Within HSE06@PBE, KSe (P-62m) (with the lattice vectors of KTe) is found to have a calculated electronic band gap of 1.77 eV.

Measurements on unstrained SnO2 (P42/mnm) find a band gap of 3.6 eV (300 K, optical). Within GW (G₀W₀@PBE), rutile SnO2 (P42/mnm) (+2% biaxial strain in the (001) plane) is found to have a calculated electronic band gap of 1.61 eV.

Within HSE06@PBE, GeSiO4 (P21) (at 2 GPa) is found to have a calculated electronic band gap of 6.53 eV.

When unstrained WO3 (P21/c) is measured, the band gap is 2.7 eV (indirect). Within HSE06@PBE, WO3 (Cmcm) (+2.4% equibiaxial strain in (010)) is found to have a calculated electronic band gap of 2.71 eV.

Within PBE, TiGeO4 (P-4m2) is found to have a calculated electronic band gap of 1.96 eV.

In experiments on unstrained AlP (F-43m), the band gap is 2.45 eV (300 K). Within PBEsol, wurtzite AlP (P63mc) (+1% uniaxial strain along [1-100]) is found to have a calculated electronic band gap of 1.75 eV.

Within PBE, a two-dimensional structure of InSbSeTe2 (with the lattice vectors of BiSbSeTe2) is found to have a calculated electronic band gap of 0.58 eV.

In the lab, V4GaS8 (F-43m) shows a band gap of 0.26 eV (cubic lacunar spinel, single crystal, 300 K, infrared reflectivity). Within WC, cubic V4GaS8 is found to have a calculated electronic band gap of 0.00 eV.

Within LDA (VWN), SnC (P63mc) (at 12 GPa) is found to have a calculated electronic band gap of 1.33 eV.

Ba2Ta2O7 (Fd-3m) was studied in HSE06@PBE, where its calculated electronic band gap equals 2.67 eV.

Within HSE06@PBE, Mo4SSe7 (P3m1) (+0.8% biaxial strain in the (0001) plane) is found to have a calculated electronic band gap of 1.02 eV.

Within PBEsol, a two-dimensional structure of W2MoS4Se2 (biaxial in-plane strain ε = +3%) is found to have a calculated electronic band gap of 1.21 eV.

Within LDA, Al3Pt (Pm-3m) is found to have a calculated electronic band gap of 0.00 eV.

Within HSE06@PBE, Ga2AlAs3 (P3m1) is found to have a calculated electronic band gap of 1.54 eV.

Within HSEsol, ScAlO3 (R3c) (+1.5% equibiaxial strain in (0001)) is found to have a calculated electronic band gap of 6.44 eV.

NaLaZr2O6 (P4/mmm) was studied in r2SCAN, where its calculated electronic band gap equals 3.70 eV.